Calculated properties

- Ge3Si in P-6m2, No. 187: HSE06 computed energy band gap 0.8 eV
- GeSi4C4Sn in P3m1, No. 156, (10-10) biaxial strain, ε∥ = +2%, ε⊥ = 0: GFN1-xTB (tight binding) computed energy band gap 0.0 eV
- Cu2In2SnSb in P-4m2, No. 115, (001) plane strained biaxially by +1.5%: PBEsol computed energy band gap 0.0 eV
- BiTe in P-3m1, No. 164, (0001) plane strained biaxially by -1.2%: PBE+D3(BJ) computed energy band gap 0.0 eV
- TaCuCo2 in P4/mmm, No. 123: r²SCAN computed energy band gap 0.0 eV
- InGaS2 in P63mc: GW (G0W0 from PBE) computed energy band gap 1.9 eV
- Ga5InN6 in P3m1, +1% biaxial strain in the (0001) plane, other dimensions held: HSE06@PBE computed energy band gap 1.9 eV
- cubic Cs2AgSbBr6: HSE06@PBE computed energy band gap 1.6 eV; vs lab value: band gap 1.64 eV (double perovskite, indirect)
- GaSb in Pa-3, at 2 GPa: PBE+D3 computed energy band gap 0.0 eV; vs lab value: GaSb (phase not stated) at ambient pressure: band gap 0.67 eV (near room temperature)
- BaSrNb2O6 in P4/mmm, No. 123: MS2 computed energy band gap 0.0 eV
- GaAlN2 in P3m1, No. 156, (0001) plane strained biaxially by +1%: GW (G0W0 from PBE) computed energy band gap 4.2 eV
- perovskite-type RbNbO3 in Amm2, No. 38, uniaxially strained by +2.4% along [001]: PBE0 computed energy band gap 4.5 eV
- In3GaAs2Sb2 in Cm, No. 8, (010) plane strained biaxially by +2.4%: WC computed energy band gap 0.0 eV
- NiCu5Al2 in R-3m, No. 166, (11-20) biaxial strain, ε∥ = -3%, ε⊥ = 0: PBEsol computed energy band gap 0.0 eV
- GaInN2 in P3m1: GLLB-SC computed energy band gap 1.0 eV; vs lab value: In0.5Ga0.5N (alloy, wurtzite, P63mc): band gap 1.75 eV (film, 295 K, optical absorption)
- MgSnGe2O4 in I4mm, No. 107, under 2 GPa: r²SCAN0 computed energy band gap 2.5 eV